Within DFT-r2SCAN, interstitial N in Zr5C3N2 (R-3m) is found to have a relaxation volume of one N interstitial of 9.5 Å3 and a total magnetic moment of the cell with one extra N atom relative to the pristine cell of 0.00 μB.

BiAlO3 (Pcca) was studied in DFT-r2SCAN, where its modulus of rigidity equals 53 GPa and its E-modulus equals 135 GPa.

AgCo6Y12 (Im-3) was studied in DFT-r2SCAN, where its formation energy from the elements equals -0.1 eV per atom.

ordered Mg0.5Hg0.5Se (Pmn21) was studied in G0W0@r2SCAN (with r2SCAN's spin-orbit coupling added), where its computed G0W0+SOC direct band gap equals 1.50 eV and its computed G0W0+SOC direct–fundamental gap difference equals 0.00 eV.

Pd3Rh3Zr2 (Pmmm) (compare: mixture) was studied in DFT-PBEsol, where its PBEsol equilibrium volume equals 15.24 Å^3/atom, its formation energy calculated with the PBEsol functional equals -0.746 eV per atom and its maximum atomic moment m_max at the PBEsol level equals 0.00 μB.

Within DFT-r2SCAN, CaAgZn (C2/m) is found to have a formation energy from the elements of -0.3 eV per atom.

Ba2Zr3Nb4O18 (P21/c) was studied in GW (G0W0@r2SCAN), where its computed bandgap equals 5.3 eV.

Within DFT-r2SCAN, the (10-12) surface of TlTi2C (P63/mmc) is found to have a specific surface energy of 1.9 J m⁻².

Measurements on ZrC (Fm-3m) find a mean surface energy of 0.9 J/m². B1 ZrC was studied in DFT-r2SCAN, where its elongation of the equilibrium morphology equals 1, its Wulff shape flatness equals 1, its dominant facet family's share of the equilibrium crystal shape (ECS) area equals 100 %, its Wulff-averaged surface energy equals 1.71 J m⁻², its formation energy ΔEf for a 5 nm crystallite equals -0.794 eV per atom and its Wulff crystal sphericity equals 0.81.

Within DFT-r2SCAN, Sc8Sb4S3 (R-3m) is found to have a density ρ of 4.62 g/cm^3, an energy above the convex hull of competing phases of 150 meV per atom, a cohesive energy (E_coh) of 4.74 eV per atom and a DOS at EF of 0.56 per eV per atom.

Within DFT-HSE06, CsDy2Ag3Te5 (Cmcm) (remark: 4f levels left out) is found to have a computed Eg^dir of 1.76 eV and a computed Eg (with SOC) of 1.44 eV.

BiCs3Se3 (P213) was studied in DFT-r2SCAN, where its net magnetization equals 0.0 μ_B/atom.

Within DFT-r2SCAN, a neutral N vacancy in Ti6CuN4 (Cmcm) (in the nitrogen-rich limit) is found to have a ΔEf of 3.8 eV.

Within DFT-r2SCAN, the (116) surface of Ca2Pt7AlP3 (I-4m2) is found to have a work function φ of 4.5 eV.

V5Mg8O16 (C2/m) was studied in r2SCAN+U, where its computed Eg^dir equals 0.98 eV.

MgZrB2O6 (R-3) was studied in DFT-HSE06, where its formation energy from the elements equals -2.9 eV per atom.

Within DFT-r2SCAN, Ho2VO4(PO4) (I-4m2) is found to have a density ρ of 5.99 g/cm^3 and an energy above the convex hull of competing phases of 7 meV per atom.

Within DFT-r2SCAN, a Be interstitial defect in orthorhombic Co2Si is found to have an Eb of one added Be atom of -2.01 eV, a relaxation volume of one Be interstitial of 13.1 Å3 and a total magnetic moment of the cell with one extra Be atom relative to the pristine cell of 0.89 μB.

Y8As4S3 (C2/m) was studied in r2SCAN+rVV10, where its net magnetization equals 0.0 μ_B/atom.

Mg4Hg11TiSe16 (I-42m) was studied in r2SCAN+rVV10, where its mean atomic volume equals 28 Å^3/atom.

Within DFT-HSE06, Be2AsN3 (Cmc21) is found to have a computed Eg^dir of 5.57 eV, a computed Eg (with SOC) of 5.16 eV, a density ρ of 4.39 g/cm^3 and an energy above the convex hull of competing phases of 30 meV per atom.

FeMnZr (Amm2) was studied in DFT-r2SCAN, where its density ρ equals 7.15 g/cm^3, its energy above the convex hull of competing phases equals 43 meV per atom, its cohesive energy (E_coh) equals 4.67 eV per atom and its DOS at EF equals 0.60 per eV per atom.

Within DFT-r2SCAN, monoclinic Al2Lu4O9 is found to have a net magnetization of 0.0 μ_B/atom.

Measurements on CoY2BaO5 (Pnma) find a volume of 13.78 Å³/atom (diffraction). Within r2SCAN+U, CoY2BaO5 (Pnma) is found to have a mean atomic volume of 14 Å^3/atom.